formula  space group  system  method  remark  result  experimental value
AlGaW6  Pm-3, no. 200  +1.2% uniaxial strain along [110]  PET-MAD-S 1.6 (machine-learned potential)  -  volume per atom 15.4 Å³ per atom  -
AsCuF3Li4  P6/mmm, no. 191  +0.75% uniaxial strain along [0001]  DFT-PBEsol  -  volume per atom 12.7 Å³ per atom  -
wurtzite cadmium monoxide  -  -  DFT-PBEsol  -  wavenumber of the lowest-lying optical phonon at the Brillouin zone centre (negative if imaginary) 53.98 cm⁻¹  -
body-centered cubic molybdenum  -  +1.5% biaxial strain in the (001) plane, other dimensions held  optB88-vdW  -  density of states within about 0.2 eV of the Fermi energy 0.652 states/eV per atom; average vF 7.739 10⁵ m/s  -
GeSnTe2  R-3m, no. 166  -2% biaxial strain in the (11-20) plane  DFT-PBEsol  -  c-axis lattice parameter 20.77 Å; density ρ 6.730 g cm⁻³; mean nearest-neighbour distance 2.953 Å; shortest Ge nearest-neighbour distance 2.916 Å; d_max from Ge to its first coordination shell 2.966 Å; lattice strain perpendicular to the (11-20) planes 1.217 %  -
CoGePt3Si3  Pm, no. 6  +1.5% uniaxial strain along [100], other dimensions held  PET-OMat-S (machine-learned potential)  -  energy relative to the unstrained structure 2.623 meV/atom; applied uniaxial stress (σ > 0 for tension) 3.722 GPa  -
NbO6ScSr2  Amm2, no. 38  +3% biaxial strain in the (010) plane  HSEsol  doubtful: the step to a band edge, which was taken from another method's bands, may not hold here  calculated band gap Eg 3.14 eV  -
cuprite dicopper oxide  -  +4.5% biaxial strain in the (001) plane  DFT-r2SCAN  doubtful; without LO-TO splitting  top zone-centre optical mode 655 cm⁻¹  unstrained Cu2O (cuprite, Pn-3m): highest zone-centre phonon = 605 cm⁻¹ (single crystal, infrared reflectance with Kramers-Kronig transformation)
AlBN2  Cm, no. 8  -  DFT-PBEsol  -  volume per atom 9.1 Å³ per atom  -
BN  P-6m2  +1.5% uniaxial strain along [11-20]  GFN1-xTB (tight binding)  -  volume per atom 9.3 Å³ per atom  unstrained BN (F-43m): volume = 5.91 Å³/atom (diffraction)
Al2AsSb  C222  -  PET-OMat-S (machine-learned potential)  -  wavenumber of the lowest-lying optical phonon at the Brillouin zone centre (negative if imaginary) 70.86 cm⁻¹  -
In2PSb  P-4m2, no. 115  P-4m2 order with 33% unlike pairs  PBE+D3  doubtful: it includes the strain energy of another functional's geometry  ΔHf -0.13 eV atom⁻¹  -
Ge4PdPt3  Pm, no. 6  +1% uniaxial strain along [010]  DFT-PBE  -  density of states within about 0.2 eV of the Fermi energy 0.278 states/eV per atom; energy relative to the unstrained structure 0.629 meV/atom; applied uniaxial stress (σ > 0 for tension) 1.088 GPa  -
wurtzite InSb  P63mc  +3.6% biaxial strain in the (11-20) plane, other dimensions held  PET-OMAD-S+D3(BJ) (machine-learned potential)  -  wavenumber of the lowest-lying optical phonon at the Brillouin zone centre (negative if imaginary) 31.37 cm⁻¹  -
wurtzite zinc monoxide  -  +1.6% uniaxial strain along [1-100]  Tersoff (force field)  -  wavenumber of the lowest-lying optical phonon at the Brillouin zone centre (negative if imaginary) 140.9 cm⁻¹  -
CNi2Zn  Fm-3m, no. 225  -  DFT-PBEsol  -  ΔHf 0.81 eV atom⁻¹  -
TaNbO5  P2/m  -0.5% biaxial strain in the (100) plane  DFT-PBEsol  -  volume per atom 12.2 Å³ per atom  -
Ge2Si7Sn  R3m, no. 160  -  PET-OMat-S (machine-learned potential)  -  B0 73 GPa  -
PtNi3GeSi3  Pm  -  PET-OMat-S (machine-learned potential)  without LO-TO splitting  top zone-centre optical mode 405 cm⁻¹  -
Mo3ReS4Te4  Pm  +2.4% biaxial strain in the (001) plane  r2SCAN+D3(BJ)  -  d_max from Re to its first coordination shell 2.937 Å; lattice strain perpendicular to the (001) planes -2.179 %  -
Cu3HfSe4Tl  P-43m, no. 215  -  DFT-PBEsol  -  ΔHf -0.39 eV atom⁻¹  -
Li3TlTe3  Pm-3m  -  DFT-PBEsol  -  calculated band gap Eg 0.00 eV  -
niobium monoarsenide  I41md, no. 109  +1.5% uniaxial strain along [100]  PET-OMat-S+D3(BJ) (machine-learned potential)  without LO-TO splitting  top zone-centre optical mode 286 cm⁻¹  unstrained NbAs (non-centrosymmetric body-centred tetragonal (NbAs type), I41md): highest zone-centre phonon = 268.2 cm⁻¹ (single crystal, 300 K, polarized micro-Raman)
Mo2S3Se  -  sheet, +2% biaxial strain in its plane  vdW-DF-cx  doubtful  electron affinity 4.64 eV  -